Within r2SCAN+rVV10, VLi6PO8 (Pm) (remark: doubtful: it includes the strain energy of another functional's geometry) is found to have an E_f of -2.62 eV/atom.
HfSiO4 (Pmn21) was studied in MACE-MPA-0+D3(BJ) (machine-learned potential), where its E_f equals -3.19 eV/atom. Measurements on HfSiO4 (I41/amd) find a formation enthalpy of -2050 kJ/mol (powder, 298 K, drop solution calorimetry).
V2TiC3 (Immm) was studied in DFT-PBEsol, where its E_f equals -0.66 eV/atom.
Within DFT-PBEsol, Al4CuZnO8 (F-43m) is found to have an E_f of -2.51 eV/atom.